First-principles data

## InGa₃N₄ [P-4m2, tetragonal]
r²SCAN results
calculated minimum direct band gap: 1.241 eV
experiment: In0.25Ga0.75N (alloy, wurtzite, P63mc): band gap = 2.71 eV (film, spectroscopic ellipsometry)

## FrLiMgTeSe [C2221]
r2SCAN+SOC results
atomic volume: 32.0 Å³ per atom

## HfTaNi6 [P-6m2]
MS1 results
ΔH_f: -0.42 eV/atom

## ZrSiO₄ (zirconium orthosilicate) [I4₁/amd, tetragonal], (110) biaxial strain, ε = +3%
LC-ωPBE results
calculated E_gap: 11.99 eV
experiment: unstrained ZrSiO4 (body-centred tetragonal, I41/amd): band gap = 6.5 eV (approximate)

## CaRuCu₂ [R3m, rhombohedral]
HSE06 results
lowest zone-centre optic mode frequency (negative when imaginary): 84.57 1/cm

## Hf₄C₂SbP [P-6m2, hexagonal]
LDA results
electronic DOS in a window of about ±0.2 eV centered on the Fermi energy: 0.433 states/eV per atom

## Sn₆Si₅Ge [Cm, monoclinic]
PBEsol results
remark: doubtful: it relaxed to a cell whose proportions differ from the given one's by over 8%
atomic volume: 27.0 Å³ per atom

## SrAg₂PbS₄ [I-42m, tetragonal], -0.75% [100] uniaxial strain
PET-MAD-S 1.6 (machine-learned potential) results
lowest zone-centre optic mode frequency (negative when imaginary): 51.81 1/cm

## MgIn₂S₄ (magnesium thioindate) [I-42m, tetragonal]
LDA results
direction-averaged hole mass m_h (harmonic mean): 0.401 m₀

## Au₂AgPdIn₂ [P-4m2, tetragonal]
PET-OMat-S (machine-learned potential) results
atomic volume: 22.0 Å³ per atom

## Cs₅F₄Br [C2/m, monoclinic]
PBEsol results
atomic volume: 31.1 Å³ per atom

## AlInGaAsP₂ [C222₁, orthorhombic]
HSE06 results
mean interatomic distance between aluminum and its 4 nearest neighbouring atoms: 2.408 angstrom

## TaRhSn [F-43m]
SCAN results
atomic volume: 19.1 Å³ per atom

## NbW₄Mo [C2/m, monoclinic], +3% [010] uniaxial strain
MACE-MPA-0 (machine-learned potential) results
energy relative to the unstrained structure: 13.63 meV/atom
uniaxial stress (+ tensile, − compressive): 8.834 GPa

## SrV₂PdO₈ [P-3, trigonal]
PBEsol results
lowest zone-centre optic mode frequency (negative when imaginary): 37.86 1/cm
direction-averaged optical dielectric constant: 5.842
mean long-wavelength refractive index: 2.417
n_e − n_o: -0.263

## Cs₃Ag₂Cl₂Br₃ [I4/mmm, tetragonal], +2% [110] uniaxial strain
r²SCAN results
atomic volume: 37.8 Å³ per atom

## Cd3SnSe4 [I-42m]
PBEsol results
static dielectric constant κ: 13.2

## Au₈SF₆ [R-3, rhombohedral]
PBEsol results
atomic volume: 15.9 Å³ per atom

## Mn₂STe [Pmn2₁, orthorhombic], under 1.5 GPa pressure
r²SCAN results
remark: without LO-TO splitting
ω_max(Γ): 294 1/cm

## Ga₃Al₂BAs₆ [P3m1, trigonal]
PBEsol results
ΔH_f: -0.20 eV/atom

## In₅P₄Sb [I-4, tetragonal]
PBEsol results
direction-averaged hole mass m_h (harmonic mean): 0.073 m₀
G_VRH: 29.42 GPa
Young's modulus (Voigt–Reuss–Hill average): 76.01 GPa
second-order elastic constant C11: 93.50 GPa
second-order elastic constant C12: 40.63 GPa

## TaNbGe [Fmmm, orthorhombic], -1% [001] uniaxial strain
PBEsol results
remark: without LO-TO splitting
ω_max(Γ): 310 1/cm

## BeCdZn₂S₄ [R3m, rhombohedral], (0001) biaxial strain, ε = +1.5%
r²SCAN results
(0001) out-of-plane strain: -0.884 %

## WPd₃ [P6₃/mmc, hexagonal]
vdW-DF3-opt2 results
atomic volume: 14.9 Å³ per atom

## Y₂PdSi [Amm2, orthorhombic]
r²SCAN results
atomic volume: 22.5 Å³ per atom

## MgBiSe2Br [C2/m]
PBEsol results
bulk elastic modulus: 35 GPa

## MnRh₂Al₃ [P4/mmm, tetragonal]
PBEsol results
bulk elastic modulus: 186 GPa

## Sn₃Se₄Te₂ [P-3m1, trigonal], +1.6% [11-20] uniaxial strain
r2SCAN+D3(BJ) results
electronic DOS in a window of about ±0.2 eV centered on the Fermi energy: 0.137 states/eV per atom
energy relative to the unstrained structure: 1.388 meV/atom
uniaxial stress (+ tensile, − compressive): 1.064 GPa

## Rb₂As₂Cl₃F₅ [P1, triclinic]
HSE06 results
remark: doubtful: it includes the strain energy of another functional's geometry
ΔH_f: -2.01 eV/atom

## Ba₂WMoO₈ [I-4, tetragonal]
PET-OMat-S (machine-learned potential) results
atomic volume: 17.6 Å³ per atom

## LiHfPdGa [F-43m]
SOGGA results
m_e*: 1.11 m₀

## CaFe2O4-type strontium indium oxide, (001) biaxial strain, ε_∥ = +1.6%, ε_⊥ = 0
PBE0 results
calculated minimum direct band gap: 4.034 eV
experiment: unstrained SrIn2O4 (tunnel structure, Pnma): band gap = 3.6 eV